ScSiSe (space group P4/nmm), spin-orbit: if heavy; r2SCAN; electrical resistivity due to phonon scattering at 300 K along the least resistive direction 16.51 μΩ cm; maximum-to-minimum directional resistivity ratio 10.36; phonon contribution to the resistivity at 77 K from Ziman's formula with the r2SCAN functional and any spin-orbit coupling (SOC) correction 2.48 μΩ cm; phonon-limited TCR at 300 K (r2SCAN, including any SOC correction) 0.387 % per K; r2SCAN Drude scattering time τ of electrons at 300 K, including any SOC correction 8.1 fs; r²SCAN intraband plasma frequency with spin-orbit coupling correction, if any 5.06 eV
KYHf3CN4 (space group P63mc); HSE06; computed band gap 1.28 eV
chalcopyrite SnZnP2, (110)-oriented surface; r2SCAN; valence band maximum below the vacuum level 5.37 eV [lab value: SnZnP2 (I-42d): ionisation energy 5.2 eV]
CsBaBi (space group Pnma), temperature: 300; r2SCAN; LTC in the direction of easiest heat flow at 300 K from the phonon Boltzmann equation at the r2SCAN level 0.82 W/m-K; isotopically pure average lattice thermal conductivity at 300 K (r2SCAN, BTE) 0.65 W/m-K; relative weight of four-phonon processes in the scattering of heat-conducting phonons at 300 K (r2SCAN Boltzmann transport) 16.1 %; phonon mean free path at 50% cumulative lattice thermal conductivity at 300 K (BTE, r2SCAN) 16.3 nm; BTE-calculated LTC along the a axis at 300 K using r2SCAN 0.49 W/m-K; r2SCAN lattice thermal conductivity κL in the b direction at 300 K from the phonon Boltzmann equation 0.82 W/m-K
Bi2Cd5 (space group R-3m); r2SCAN+D4; mass per unit volume 9.27 g cm⁻³; signed distance to the hull of all other phases (positive above) 90 meV/atom; total DOS at the Fermi energy 0.43 per eV per atom
MoTc (space group P-3m1); r2SCAN+rVV10; ΔHf 0.08 eV atom⁻¹
Sc2ZnS4 (space group Fd-3m), temperature: 300, mass of: Zn, mass: 24.3; Boltzmann equation in the hybrid HSE06, with Zn's mass set to 24.3; off-diagonal share of the phonon thermal conductivity at 300 K in an HSE06 BTE calculation with the mass of one atomic species changed 3.78 %; 4ph share of the total scattering rate of heat-carrying phonons at 300 K (HSE06 phonon BTE, mass substitution on one element) 5.7 %; Λ50% of κL accumulation (300 K, BTE, HSE06, one element's mass changed) 105.6 nm; lattice thermal conductivity along the a axis at 300 K from the Boltzmann transport equation using HSE06, with the mass of one element altered 10.43 W/m-K; κL along b at 300 K (BTE, HSE06, one element's mass modified) 10.43 W/m-K; κ_lat,c (300 K, BTE, HSE06, mass substitution on one element) 10.43 W/m-K
alpha1-Cr2P2O7 (space group C2/c); r2SCAN+U; mass per unit volume 3.52 g cm⁻³; signed distance to the hull of all other phases (positive above) 39 meV/atom
BaMg2WN4 (space group P3121); a fit to the RPA's screening (on r2SCAN's bands); inverse screening length 1.33 Å⁻¹
GeSi3 (space group Pna21); DD-r2SCANH with spin-orbit coupling; computed band gap 0.90 eV
ZrScLaBaO6 (space group P21/m); LDA; computed band gap 3.70 eV
Co2B (space group I4/mcm), (112)-oriented surface; r2SCAN; vacuum work function 4.46 eV